First-principles data

At the HSE06 level, the V_Bi^0 defect in MoBiF6 (R-3, no. 148) (32-atom supercell) (remark: doubtful) shows a theoretical max. energy gap near EF of 2.243 eV.
According to B3LYP, the Li_i^0 defect in RuGaF6 (R-3, no. 148) (32-atom supercell) has a theoretical max. energy gap near EF of 1.511 eV, a theoretical E_LUMO − E_HOMO of 0.400 eV, a total magnetic moment per cell of 3 μ_B and a maximum local spin moment of 0.573 μ_B.
At the GW (G0W0 from HSE06) level, the Pd_Zn defect in LiNbO3-type ZnSnO3 (site fraction 1/8) shows a theoretical max. energy gap near EF of 2.297 eV and a theoretical E_LUMO − E_HOMO of 2.297 eV. Measurements on undoped ZnSnO3 (R3c) find a band gap of 3.4 eV.
According to optPBE-vdW, Mg substituting for Bi in Bi4Si3O12 (I-43d) (1 in 8) has a theoretical max. energy gap near EF of 4.243 eV and a theoretical E_LUMO − E_HOMO of 0.000 eV. Experimentally, undoped Bi4Si3O12 (I-43d) has an optical gap of 4.35 eV (single crystal, transmission cut-off wavelength).
According to r²SCAN, the V_Cs^0 defect (8-fold site) in Cs4SrSn3Se9 (R3, no. 146) (34-atom supercell) has a theoretical max. energy gap near EF of 2.034 eV and a theoretical E_LUMO − E_HOMO of 0.000 eV.
At the RS-DDH level, the V_O^0 defect in RbTlO (C2/m, no. 12) (36-atom supercell) (remark: doubtful) shows a theoretical max. energy gap near EF of 1.546 eV.
At the HSE06 level, the Te_As defect (site 1 of 3) in Ga5PAs3Sb (R3m, no. 160) (site fraction 1/12) shows a theoretical max. energy gap near EF of 0.464 eV and a theoretical E_LUMO − E_HOMO of 0.000 eV.
According to HSE06+D3(BJ), the Ga_Zn defect in ordered Cd0.5Zn0.5I2 (P-4m2, no. 115) (site fraction 1/4) has a theoretical max. energy gap near EF of 1.555 eV and a theoretical E_LUMO − E_HOMO of 0.000 eV.
According to HSE06, the V_Fr^0 defect (next to 4 F and 2 H) in Fr5HF4 (I4/m, no. 87) (30-atom supercell) has a theoretical max. energy gap near EF of 3.406 eV, a theoretical E_LUMO − E_HOMO of 0.353 eV, a total magnetic moment per cell of 1 μ_B and a maximum local spin moment of 0.408 μ_B.
At the HSE06 level, the Hf_Ti defect in tetragonal BaTiO3 (25% Hf doping) shows a theoretical max. energy gap near EF of 3.608 eV and a theoretical E_LUMO − E_HOMO of 3.608 eV. Measurements on BaTiO3 (P4mm) find a band gap of 3.3 eV (n-type).
At the DD-r2SCANH level, the V_O^0 defect (site 4 of 4) in MgCrP2O7 (C2, no. 5) (33-atom supercell) shows a theoretical max. energy gap near EF of 5.749 eV, a theoretical E_LUMO − E_HOMO of 5.749 eV, a total magnetic moment per cell of 12 μ_B and a maximum local spin moment of 3.420 μ_B.
At the PBEsol level, Al substituting for Ge in Sc2GeTe4 (C2/m) (1 in 5) (remark: doubtful: it relaxed to a cell whose proportions differ from the given one's by over 8%) shows a theoretical max. energy gap near EF of 0.351 eV and a theoretical E_LUMO − E_HOMO of 0.000 eV.
According to HSE06, the W_V defect in KVCl6 (F-43m, no. 216) (site fraction 1/4) (remark: doubtful) has a theoretical max. energy gap near EF of 1.160 eV and a theoretical E_LUMO − E_HOMO of 1.160 eV.
According to HSE06, N substituting for O in CaWO4 (I41/amd) (1 in 24) has a theoretical max. energy gap near EF of 2.809 eV, a theoretical E_LUMO − E_HOMO of 2.233 eV and a total magnetic moment per cell of 1 μ_B.
At the LDA level, Mg3Cd4S4Se3 (P1, no. 1) shows a theoretical max. energy gap near EF of 1.433 eV and a theoretical E_LUMO − E_HOMO of 1.433 eV.
At the r2SCAN0 level, CuTa2O6 (Imm2) shows a theoretical max. energy gap near EF of 4.609 eV, a theoretical E_LUMO − E_HOMO of 4.609 eV and a maximum local spin moment of 0.797 μ_B. When CuTa2O6 (phase not stated) is measured, the band gap is 2.4 eV (approximate).
According to HSE06, the P_O defect (site 1 of 3) in Sr2SnO4 (P42/ncm, no. 138) (site fraction 1/16) has a theoretical max. energy gap near EF of 1.439 eV, a theoretical E_LUMO − E_HOMO of 0.154 eV, a total magnetic moment per cell of 1 μ_B and a maximum local spin moment of 0.489 μ_B. In experiments on undoped Sr2SnO4 (Cmce), the optical gap is 4.6 eV (roughly, at an unstated temperature, by optical absorption).
At the HSE06 level, the P_O defect (site 2 of 2) in LaScBi2O6 (R3, no. 146) (site fraction 1/24) shows a theoretical max. energy gap near EF of 1.637 eV, a theoretical E_LUMO − E_HOMO of 1.313 eV, a total magnetic moment per cell of 1 μ_B and a maximum local spin moment of 0.387 μ_B.
At the HSE06 level, the Ga_Ge defect in pyrite-type GeN2 (site fraction 1/8) shows a theoretical max. energy gap near EF of 3.536 eV and a theoretical E_LUMO − E_HOMO of 0.000 eV.
According to HSE06, the C_O defect (4-fold site) in high-pressure clinoenstatite (MgSiO3) (C2/c, no. 15) (8.33% C doping) has a theoretical max. energy gap near EF of 3.214 eV, a theoretical E_LUMO − E_HOMO of 3.214 eV, a total magnetic moment per cell of 2 μ_B and a maximum local spin moment of 0.969 μ_B. As measured, undoped MgSiO3 (enstatite, Pbca) has a band gap of 8.8 eV (300 K, normal-incidence specular reflectance).
According to HSE06, Sc3InAl2N6 (P-3m1) has a theoretical max. energy gap near EF of 2.294 eV and a theoretical E_LUMO − E_HOMO of 2.294 eV.
At the r2SCAN0 level, the V_Br^0 defect (2-fold site) in RbTaSBr4 (C2, no. 5) (28-atom supercell) shows a theoretical max. energy gap near EF of 1.828 eV, a theoretical E_LUMO − E_HOMO of 1.787 eV, a total magnetic moment per cell of 1 μ_B and a maximum local spin moment of 0.466 μ_B.
According to PBEsol, Cs2Li3I5 (C2/m) has a theoretical max. energy gap near EF of 3.838 eV and a theoretical E_LUMO − E_HOMO of 3.838 eV.
At the PBEsol level, the Hg_Cd^0 defect (site 3 of 4) in Cd4Hg3ZnS8 (Pm, no. 6) (32-atom supercell) shows a theoretical max. energy gap near EF of 0.316 eV and a theoretical E_LUMO − E_HOMO of 0.316 eV.
At the HSE06 level, the Cu_i^0 defect in ordered In0.4Ga0.6N (I-4m2, no. 119) (50-atom supercell) shows a theoretical max. energy gap near EF of 1.211 eV and a theoretical E_LUMO − E_HOMO of 0.000 eV. Experimentally, In0.4Ga0.6N (alloy, P63mc) has a band gap of 2.05 eV (film, optical transmission).
According to PBEsol, HfZrPtS6 (P3m1) has a theoretical max. energy gap near EF of 0.532 eV and a theoretical E_LUMO − E_HOMO of 0.532 eV.
According to HSE06, SnZnSe2 (Pmmn, no. 59) has a theoretical max. energy gap near EF of 0.496 eV and a theoretical E_LUMO − E_HOMO of 0.496 eV.
According to HSE12, the Se_Te defect in SbGaS2Te (Cc, no. 9) (site fraction 1/6) has a theoretical max. energy gap near EF of 2.044 eV and a theoretical E_LUMO − E_HOMO of 2.044 eV.
According to BEEF-vdW, the Ag_Cu defect in KNaCuAs (P21/m, no. 11) (site fraction 1/8) has a theoretical max. energy gap near EF of 1.000 eV and a theoretical E_LUMO − E_HOMO of 1.000 eV.
At the HSEsol level, the Se_S defect (3-fold site) in K2SrZn2S4 (C2/m, no. 12) (site fraction 1/24) shows a theoretical max. energy gap near EF of 3.083 eV and a theoretical E_LUMO − E_HOMO of 3.083 eV.
According to LDA, Bi3O5 (P-1) has a theoretical max. energy gap near EF of 1.310 eV and a theoretical E_LUMO − E_HOMO of 1.310 eV.
At the HISS level, the Se_O defect (2-fold site) in weberite-type Ca2Sb2O7 (site fraction 1/28) shows a theoretical max. energy gap near EF of 3.555 eV and a theoretical E_LUMO − E_HOMO of 3.555 eV. In experiments on undoped Ca2Sb2O7 (weberite, Imma), the band gap is 3.9 eV.